MgHgSe2 [I-42d] by r2SCAN+rVV10 -> calculated energy gap 1.21 eV
tetragonal lanthanum vanadate by hybrid DFT (HSE06) -> calculated energy gap 4.58 eV; vs lab value: LaVO4 (monoclinic monazite, P21/c): band gap 3.5 eV (powder)
O₄TiV₂ [Fd3̄m] by PBE0 -> calculated energy gap 2.95 eV
Hg₃In₂Te₆ [C2] by hybrid DFT (HSE06) -> calculated energy gap 0.95 eV; vs lab value: Hg3In2Te6 (defect zincblende, F-43m): band gap 0.72 eV (300 K, direct)